At the PBEsol level, ZrHf2O6 (C222) shows a D_calc of 4.084 g/cm^3, an average nearest-neighbor distance ⟨dNN⟩ of 1.939 angstrom, an a-axis lattice constant of 6.135 angstrom, a unit cell dimension b of 10.68 angstrom, a cell length c of 6.752 angstrom and an average distance from the Zr site to its 4 nearest neighbors of 1.956 angstrom. At the PBE level, TiSiN2O (Cc) (remark: doubtful: it includes the strain energy of another functional's geometry) shows a heat of formation of -1.68 eV/atom. At the PBE+rVV10L level, a two-dimensional structure of Bi2Te2Se (+1.5% biaxial strain in its plane) shows a calculated VBM–CBM gap of 0.76 eV. At the PBEsol level, TiMoN2 (P63/mmc) (-2% biaxial strain in the (0001) plane) shows an average volume per atom of 9.3 A^3/atom. At the r2SCAN level, GeSi11 (Pmm2) (remark: without LO-TO splitting) shows a highest optical phonon frequency at Γ of 513 cm^-1. At the optB88-vdW level, Hg4As2S (P4/mmm) shows a density of states within about 0.2 eV of the Fermi energy of 0.395 states/eV per atom. At the PBEsol level, ordered Si0.125Ge0.875 (P3m1) (-4.5% uniaxial strain along [0001]) (remark: doubtful) shows a strain-induced change in total energy of 20.74 meV/atom. According to SevenNet-0 (machine-learned potential), HfZr2GeO8 (C222) has an average volume per atom of 13.7 A^3/atom. According to LDA, MgTe (Fm-3m) has a ΔE relative to the WZ phase of -31.02 meV/atom. At the r2SCAN+D3(BJ) level, BiSbSeTe2 (Cm) (+1.5% biaxial strain in the (001) plane) shows an average volume per atom of 32.5 A^3/atom. According to rev-vdW-DF2, HfTiN (Cmmm) has a calculated VBM–CBM gap of 0.00 eV. According to WC, monoclinic HfO2 (at 6 GPa) has a conduction-band effective mass of 1.30 m_e. According to optB88-vdW, chalcopyrite CuGaS2 (I-42d) has an average volume per atom of 19.4 A^3/atom. Experiment gives CuGaS2 (I-42d) a volume of 18.75 Å³/atom (diffraction). At the PET-OMAD-S (machine-learned potential) level, a sheet of Sb4SSe2Te3 shows a mean 2D Young's modulus of 45.66 N/m. At the PBEsol level, MnPtNi2 (Pmm2) (+2% biaxial strain in the (001) plane, other dimensions held) shows a density of states within about 0.2 eV of the Fermi energy of 1.009 states/eV per atom, an average Fermi velocity of 2.518 10⁵ m/s, a spin polarisation near the Fermi level of -29.69 %, a largest local magnetic moment (spin contribution) of 3.565 μB, a strain-induced change in total energy of 11.90 meV/atom and a half-trace of the in-plane stress tensor (compression negative) of 7.864 GPa. At the PBEsol level, ordered Mg0.25Zn0.75O (P3m1) (-1% biaxial strain in the (0001) plane) shows an average volume per atom of 11.7 A^3/atom. According to PBE, a sheet of SbGaSe2Te (remark: doubtful) has an electron affinity of 4.19 eV. At the rigid-ion Morse (force field) level, MgSiO3 (Imm2) (started as Cm) shows an average volume per atom of 9.1 A^3/atom. When MgSiO3 (Pbca) is measured, the volume is 10.42 Å³/atom (diffraction). At the PBE level, NiB2C2 (Pnnm) shows an a-axis lattice constant of 4.689 angstrom, a unit cell dimension b of 6.472 angstrom and a cell length c of 2.724 angstrom. At the PBEsol level, LaAu2In (Fm-3m) (on the lattice of TbAu2In) shows a calculated VBM–CBM gap of 0.00 eV. At the rigid-ion Morse (force field) level, Si2GeO6 (C222) (at 5 GPa) shows an average volume per atom of 14.4 A^3/atom. At the LDA level, trigonal Ge2Sb2Te5 (+2% uniaxial strain along [11-20]) shows an average volume per atom of 28.3 A^3/atom. According to PET-OMat-S+D3(BJ) (machine-learned potential), BiSb3Se6 (R3m) (-3% biaxial strain in the (0001) plane) has an average volume per atom of 26.3 A^3/atom. At the r2SCAN+rVV10 level, Al3As2Sb (P3m1) shows an average volume per atom of 24.8 A^3/atom.